DFT results

Q: What does DFT (PBE) give for a sheet of GeBiSbTe4 (remark: doubtful)?
A: The electron affinity is 4.27 eV.

Q: What does DFT-LDA give for In5N2As3 in C2 (-0.5% biaxial strain parallel to (001))?
A: The volume is 21.7 Å³ per atom.

Task: estimate the hybrid DFT (HSE06) result for rocksalt barium monosulfide (+2% axial strain in the [001] direction).
Answer: theoretical smallest direct gap 3.317 eV
Measurements on unstrained BaS (NaCl structure, Fm-3m) find a smallest direct gap of 3.94 eV (2 K, at X).

Q: What does DFT (PBE) give for Fe4CoNi in Pm (applied [100]–[010] shear of +2.25%)?
A: The density of states within about 0.2 eV of the Fermi level is 0.886 states/eV per atom, the spin polarisation near the Fermi level is -41.00 % and the largest spin moment on one atom is 2.547 μB.

Q: What does DFT (PBEsol) give for HfSn3S8 in R-3m (under biaxial strain of +1.5% in the (0001) plane, other dimensions fixed)?
A: The mean distance to the nearest neighbour is 2.569 Å, the shortest distance from Sn to its first shell of neighbours is 2.581 Å and the longest distance from Sn to its first shell of neighbours is 2.586 Å.

Task: estimate the DFT (PBEsol) result for Pb2SbNbO6 in Amm2 (under biaxial strain of +2.4% in the (001) plane, other dimensions fixed).
Answer: mean distance to the nearest neighbour 2.065 Å, shortest distance from Sb to its first shell of neighbours 2.024 Å and longest distance from Sb to its first shell of neighbours 2.145 Å

Q: What does DFT (PBE) give for cubic lanthanum sesquioxide?
A: The volume is 18.6 Å³ per atom.
In experiments on it, the volume is 18.62 Å³/atom (diffraction).

Task: estimate the DFT (PBEsol) result for FeNi5O6 in C2/m (+2% biaxial strain parallel to (001)) (remark: not the ground state).
Answer: density of states within about 0.4 eV of the Fermi level 0.898 states/eV per atom, spin polarisation near the Fermi level -57.44 % and largest spin moment on one atom 3.788 μB

Task: estimate the MACE-MPA-0 (machine-learned potential) result for SbAlP2 in P-4m2 (remark: doubtful: the cell is unstable against strain in DFT).
Answer: elastic constant C11 80.62 GPa, elastic constant C12 31.08 GPa, elastic constant C13 50.51 GPa, elastic constant C33 99.72 GPa and elastic constant C44 -10.83 GPa

Q: What does PET-OMat-S (machine-learned potential) give for TaNbCN in Pmm2 (+1.2% biaxial strain parallel to (010)) (remark: without LO-TO splitting)?
A: The top optical phonon is 605 cm⁻¹.

Q: What does PET-OMat-S (machine-learned potential) give for SnTiC2 in R-3m?
A: The volume is 12.0 Å³ per atom.

Task: estimate the DFT (PBEsol) result for AlVSe4 in I-4 (under biaxial strain of +2.4% in the (001) plane, other dimensions fixed).
Answer: theoretical band gap 0.27 eV

Q: What does EAM (force field) give for FeCoNi2 in Pmmm (remark: without LO-TO splitting)?
A: The top optical phonon is 311 cm⁻¹.

Q: What does DFT (r2SCAN) give for La2FeO4 in I4/mmm?
A: The density of states within about 0.2 eV of the Fermi level is 0.245 states/eV per atom, the spin polarisation near the Fermi level is -52.47 % and the largest spin moment on one atom is 3.239 μB.

Q: What does DFT (PBEsol) give for K2SbNbO6 in Pmm2 (-1% biaxial strain parallel to (100)) (remark: doubtful)?
A: The hole mass (harmonic mean over directions) is 1.164 m_e.

Task: estimate the DFT (PBEsol) result for ordered Si0.5Ge0.5 in P3m1 (remark: doubtful: the k-points may have missed a band edge, or a crossing of bands).
Answer: theoretical band gap 0.28 eV
Experiment gives Si0.5Ge0.5 (alloy, amorphous) an optical gap of 1.45 eV (film, hydrogenated a-Si,Ge:H, about 50 at.% Ge, glow discharge, Tauc plot).